Computed values

Formula, Symmetry, System, experiment, Functional, Remark, Result
Ni9LiO10, P-1, -, -, r²SCAN, -, volume 8.9 Å³/atom
SrPtZn4, P-6m2, -, -, r²SCAN, -, bulk modulus 81 GPa
Zn4Ag8Nd (301) surface, I4/mmm, -, -, r²SCAN, -, surface energy 1.11 J/m2
In2Ba3O6, I4/mmm, -, -, r²SCAN, -, bulk modulus 100 GPa
Sc3Se2S2, C2/m, -, -, anisotropic Eliashberg theory in r2SCAN, -, "superconducting temperature by anisotropic Eliashberg theory in r2SCAN, with any correction for spin-orbit coupling 0.1 K"
Hg3GeI2, Cmce, -, -, HSE06, -, theoretical least direct gap 1.69 eV; theoretical band gap with spin-orbit coupling 1.52 eV
perovskite MnVO3, Pnma, -, -, HSE06, -, theoretical least direct gap 0.98 eV
ternary skutterudite Ge3Ir2S3, -, -, -, r2SCAN+rVV10, -, magnetic moment 0.00 μB/atom
SmCsSiS4, P2_12_12_1, -, volume = 27.34 Å³/atom (diffraction), r2SCAN+rVV10, -, volume 26.9 Å³/atom
MnAl2O4 spinel, Fd-3m, -, "density = 4.08 g/cm³ (spinel, X-ray density)", r2SCAN+rVV10, -, density 4.20 g/cm³; energy above competing phases -23 meV/atom; cohesive energy 6.17 eV/atom
RhBiTe (001) surface, Pca2_1, -, -, r2SCAN+rVV10, -, surface energy 1.01 J/m2
beta-VO(SO4), Pnma, -, -, r2SCAN+rVV10, without LO-TO splitting, highest zone-center phonon 1212 cm-1
Sc3SeS2, P-3m1, -, -, r²SCAN, -, density 4.15 g/cm³; energy above competing phases 47 meV/atom; cohesive energy 5.43 eV/atom; states at Fermi level 0.53 per eV per atom
Tl3SiTe3, P-1, -, -, r2SCAN+rVV10, -, magnetic moment 0.00 μB/atom
GaIrSc2, Pmmm, spin polarisation off, -, r²SCAN, -, formation energy -0.89 eV/atom
HgCu3I3, C2/m, -, -, DD-r2SCANH with spin-orbit coupling, -, theoretical band gap 3.28 eV